Calculated properties

GFN1-xTB (tight binding) gives 2H-GeC a volume of 12.4 Å³ per atom. GLLB-SC gives SnWO5 [Pmc21] (+3% biaxial strain in the (100) plane) a calculated band gap of 4.38 eV. GGA-PBE gives cubic Sn7C [P-43m, no. 215] ((001)-plane biaxial strain: -4.5%) a density of 5.867 g/cm³, a mean distance to the nearest neighbour of 2.502 Å, a shortest distance from C to its first shell of neighbours of 2.293 Å, a longest distance from C to its first shell of neighbours of 2.293 Å and a strain normal to the (001) plane of 6.151 %. SevenNet-l3i5 (machine-learned potential) gives orthorhombic YSc2In2N5 [Imm2, no. 44] (+1% [100] uniaxial strain) an energy relative to the unstrained cell of 1.017 meV/atom and a uniaxial stress, positive in tension of 2.523 GPa. GGA-PBE predicts that Na6LiCuS4 [C2/m] has a formation energy of -1.02 eV per atom. GGA-PBEsol gives tetragonal ordered GeS0.5Se0.5 [P4/mmm, no. 123] a bulk modulus of 69 GPa. r²SCAN+rVV10 gives tetragonal Pb2ZrTiO6 [P4/mmm, no. 123] (under 5 GPa pressure) a calculated smallest direct gap of 2.711 eV. GGA-PBE gives orthorhombic InGaAlP3 [Imm2, no. 44] ((001)-plane biaxial strain: +1%) a mean electron effective mass of 0.12 electron masses. GGA-PBE predicts that a 2D sheet of ZrSiCSn (keeping the PbSiCSn lattice) has a density of states within about 0.2 eV of the Fermi level of 1.196 states/eV per atom. PET-OMAD-S (machine-learned potential) predicts that trigonal KLiCu2Te2 [P-3m1, no. 164] has a formation energy of -0.54 eV per atom. MACE-MPA-0 (machine-learned potential) predicts that LiGa3 [Pm-3m] (on the lattice of LuGa3) has a bulk modulus of 27 GPa. DFT-LDA predicts that rhombohedral MgHfBi2 [R-3m, no. 166] has a density of states within about 0.2 eV of the Fermi level of 0.378 states/eV per atom and a mean Fermi velocity of 5.403 10⁵ m/s. DFT-LDA predicts that tetragonal Sr2TiNbO6 [P4/mmm, no. 123] has an elastic constant C33 of 398.9 GPa and an elastic constant C44 of 89.71 GPa. GGA-PBEsol gives anatase-type ZrO2 [I41/amd, no. 141] (remark: doubtful) a hole mass (harmonic mean over directions) of 1.184 m_e. rev-vdW-DF2 gives hexagonal BN [P-6m2, no. 187] a lowest optical phonon at the zone centre (negative if imaginary) of 50.91 cm⁻¹. MACE-MPA-0 (machine-learned potential) gives NbWSe2Te2 [P3m1] (remark: doubtful: it includes the strain energy of another functional's geometry) a formation energy of -0.45 eV per atom. r²SCAN predicts that cubic ScBa2BiO6 [Fm-3m, no. 225] (P4/mmm-type order, 100% pairs of dissimilar atoms) has a formation energy of -2.71 eV per atom. GGA-PBE gives TiS [P63/mmc] a density of states within about 0.4 eV of the Fermi level of 0.565 states/eV per atom. PBE+rVV10L predicts that a 2D sheet of MgSnS2 (uniaxial strain εxx = +2%, x ∥ shortest lattice vector) (remark: doubtful) has an ionization potential of 6.12 eV. DFT-LDA predicts that AuAgHg2 [Pmm2] has a density of states at the Fermi level of 0.336 states/eV per atom and a mean Fermi velocity of 11.20 10⁵ m/s. PET-OMat-S (machine-learned potential) gives FeCuIr4Se8 [F-43m] (+1% uniaxial strain along [001], other dimensions held) (remark: not the ground state) an energy relative to the unstrained cell of 0.721 meV/atom and a uniaxial stress, positive in tension of 1.151 GPa. GGA-PBE predicts that beta-quartz SiO2 ((0001)-plane biaxial strain: -2%) has a calculated smallest direct gap of 5.656 eV. Experiment gives unstrained SiO2 (P42/mnm) an optical gap of 8.75 eV (single crystal, 290 K, optical absorption threshold). GGA-PBEsol predicts that monoclinic IrRh2Al3 [C2/m, no. 12] ((001)-plane biaxial strain: -1.2%) has a mean in-plane stress, positive in tension of -5.458 GPa. MACE-MPA-0 (machine-learned potential) gives rhombohedral ScZnGaO4 [R3m, no. 160] a volume of 12.1 Å³ per atom.